Within PBE0, CdZnSSe [P3m1] (-1.5% biaxial strain in the (0001) plane) is found to have a calculated min. direct gap of 2.443 eV. Measurements on Cd0.5Zn0.5S0.5Se0.5 (wurtzite, P63mc) find a band gap of 2.45 eV (film, 300 K, optical transmission).
ilmenite-type ZnGeO3 [No. 148] ((10-10) plane strained biaxially by +1%, remaining dimensions unchanged) was studied in HSE06@PBE, where its calculated min. direct gap equals 3.869 eV.
wurtzite MgTe (B4-type starting model) was studied in GW (G0W0 from LDA), where its calculated min. direct gap equals 3.581 eV. Measurements on it find a band gap of 3.49 eV (β, wurtzite, direct).
Within MS2, ordered InP0.25As0.75 [No. 215] (ε = +1.6% along [111], all other strain components zero) (remark: doubtful: the gap is so narrow that the bands may be crossed or inverted) is found to have a calculated min. direct gap of 0.110 eV.
wurtzite BeSe [No. 186] was studied in GW (G0W0 from PBE), where its calculated min. direct gap equals 5.357 eV. Measurements on BeSe (zincblende, F-43m) find a smallest direct gap of 5.5 eV (direct gap at zone centre).
ordered In0.5Al0.5N [No. 156] ((0001) plane strained biaxially by +1.5%, remaining dimensions unchanged) was studied in GW (G0W0 from PBE), where its calculated min. direct gap equals 1.445 eV. Experiment gives In0.5Al0.5N (alloy, wurtzite, P63mc) an optical gap of 2.56 eV (film, sputtered on sapphire, degenerate n-type 10^20-10^21 cm-3, Burstein-Moss shifted).
Within optB88-vdW, ordered SrHf0.5Zr0.5O3 [No. 25] (at 6 gigapascals) (remark: doubtful) is found to have a calculated min. direct gap of 3.761 eV.
Within HSE06, YF3 [No. 164] is found to have a calculated min. direct gap of 10.10 eV.
Within HSE06, hexagonal WSi2 [No. 180] is found to have a calculated min. direct gap of 1.169 eV.
Within r2SCAN, anhydrite (CaSO4) [Cmcm] (+1.6% uniaxial strain along [100], other dimensions held) is found to have a calculated min. direct gap of 7.332 eV.
Within HSEsol, a 2D form of ordered W0.5Mo0.5S2 (biaxially strained in plane by +2.25%) is found to have a calculated min. direct gap of 2.116 eV.
ordered MgGe0.5Si0.5N2 [No. 7] was studied in PBE, where its calculated min. direct gap equals 3.753 eV.
Within HSEsol, ordered Sc0.25Ga0.5Al0.25N [No. 111] (ε_biax = +1% in the (001) plane) is found to have a calculated min. direct gap of 4.119 eV.
Ge5S2SeTe2 [I4mm] was studied in MS2, where its calculated min. direct gap equals 0.558 eV.
ordered Mg0.5Zn0.5Se [No. 166] was studied in vdW-DF-cx, where its calculated min. direct gap equals 0.910 eV.
Within r2SCAN, Sr2PbSnO6 [Fm-3m] (on the lattice of Sr2RuSnO6) is found to have a calculated min. direct gap of 1.636 eV.
ZnHgCdSe3 [No. 44] (under uniaxial strain of -1.5% in the [100] direction) was studied in PBEsol+D3(BJ)+U (remark: doubtful: the gap is so narrow that the bands may be crossed or inverted), where its calculated min. direct gap equals 0.089 eV.
Within mBJ, quartz (SiO2) [No. 154] (ε_biax = +1.2% in the (10-10) plane) is found to have a calculated min. direct gap of 8.271 eV. In experiments on unstrained SiO2 (P42/mnm), the optical gap is 8.75 eV (single crystal, 290 K, optical absorption threshold).
Within PBEsol, Al2YLaO6 [No. 121] (ε_biax = -0.5% in the (001) plane) is found to have a calculated min. direct gap of 3.564 eV.
ZnCd4MgS6 [No. 156] was studied in PBEsol, where its calculated min. direct gap equals 1.342 eV.
Within PBEsol, ordered Cs0.5K0.5YCdN2 [No. 121] (ε_biax = +0.8% in the (001) plane) is found to have a calculated min. direct gap of 1.072 eV.
CaF2 [Fm-3m] (+1% uniaxial strain along [001], other dimensions held) was studied in PBE+D3(BJ), where its calculated min. direct gap equals 7.423 eV. When unstrained CaF2 (fluorite, Fm-3m) is measured, the smallest direct gap is 11.7 eV (single crystal, Γ15-Γ1 interband transition, above exciton peak, reflection spectra).
Cd4Hg2S3Se3 [P3m1] was studied in r2SCAN, where its calculated min. direct gap equals 0.369 eV.
ordered Sn0.5Ge0.25Si0.25O2 [No. 10] (ε_biax = +1.5% in the (001) plane) was studied in HSE06@PBE, where its calculated min. direct gap equals 3.121 eV.
PtTiSi [No. 216] (under uniaxial strain of +0.5% in the [001] direction) was studied in RPBE, where its calculated min. direct gap equals 1.727 eV.
PtK2Br4 [No. 123] (ε_biax = +1.6% in the (001) plane) was studied in B3LYP, where its calculated min. direct gap equals 3.169 eV.
K4ZnP2 [R-3m] was studied in WC, where its calculated min. direct gap equals 0.967 eV.
ordered In0.5Al0.25Ga0.25S0.25Se0.75 [No. 156] was studied in HSE06@PBE, where its calculated min. direct gap equals 1.322 eV.
Within HSE06@PBE, a sheet of PbF2 is found to have a calculated min. direct gap of 6.082 eV.
MgZnO2 [R-3m] was studied in PBE0, where its calculated min. direct gap equals 4.838 eV. In the lab, MgZnO2 (alloy, P63mc) shows a band gap of 4.5 eV (film).
Within LDA, ScGaBN3 [No. 38] is found to have a calculated min. direct gap of 1.290 eV.
Within HSE06@PBE, ordered Mg0.5Cd0.25Zn0.25O [No. 6] (ε_biax = +1.6% in the (001) plane) is found to have a calculated min. direct gap of 2.651 eV.